compound, space group, lab value, functional, result
LuCoC2, Amm2, -, optB86b-vdW, spin moment per Co atom 0.00 Bohr magnetons
silver iodate, Pca2_1, volume = 15.94 Å³/atom (diffraction), SCAN, mean atomic volume 15.4 Å³/atom